Computed values

When wolframite NiWO4 is calculated with HSE06, on the structure from r2SCAN+U, of the electrons alone, at long wavelengths, the refractive index is 2.223 and the birefringence is 0.129.

When InGa2AlO6 [C2/c] is calculated with r2SCAN, of the electrons alone, at long wavelengths, the refractive index is 1.911 and the birefringence is 0.046.

We ran r2SCAN, of the electrons alone, at long wavelengths on Sr2Al2O5 [Ima2] and found that its refractive index is 1.814 and its birefringence is 0.021.

We ran r2SCAN, of the electrons alone, at long wavelengths on monoclinic SrAl2O4 and found that its refractive index is 1.659 and its birefringence is 0.010. When SrAl2O4 (P21) is measured, the refractive index is 1.663 (at 589 nm, greatest principal value).

We ran r2SCAN, of the electrons alone, at long wavelengths on Cs2Sr3Cl8 [C2/m] and found that its refractive index is 1.509 and its birefringence is 0.018.

We ran r2SCAN, of the electrons alone, at long wavelengths on Zn4Te3Se [P-43m] and found that its refractive index is 2.742 and its birefringence is 0.000.

When Sr2GaSbO6 [I4/m] is calculated with r2SCAN, of the electrons alone, at long wavelengths, the refractive index is 1.996 and the birefringence is 0.007.

When orthorhombic CaZrO3 [Pnma] is calculated with r2SCAN0, of the electrons alone, at long wavelengths, the refractive index is 1.954 and the birefringence is 0.014. As measured, CaZrO3 (Pnma) has a refractive index of 2.06 (orthorhombic perovskite, at 589 nm, greatest principal value).

When La3InO6 [Cmc21] is calculated with r2SCAN, of the electrons alone, at long wavelengths, the refractive index is 2.051 and the birefringence is 0.060.

We ran r2SCAN, of the electrons alone, at long wavelengths on Ba2ZnTeO6 [Fm-3m] and found that its refractive index is 2.064 and its birefringence is 0.000.

When SrCuF4 [I4/mcm] is calculated with HSE06, of the electrons alone, at long wavelengths, the refractive index is 1.489 and the birefringence is 0.023.

We ran r2SCAN, of the electrons alone, at long wavelengths on wolframite-type MgWO4 and found that its refractive index is 2.025 and its birefringence is 0.210. Measurements on it find a refractive index of 2.167 (at 1064 nm, greatest principal value, prisms).

When LuTa3O9 [P21/m] is calculated with r2SCAN, of the electrons alone, at long wavelengths, the refractive index is 2.216 and the birefringence is 0.099.

When AlVO3 [R-3] is calculated with HSE06, of the electrons alone, at long wavelengths, the refractive index is 2.043 and the birefringence is 0.099.

When monoclinic double perovskite Sr2ScNbO6 is calculated with r2SCAN, of the electrons alone, at long wavelengths, the refractive index is 2.124 and the birefringence is 0.008.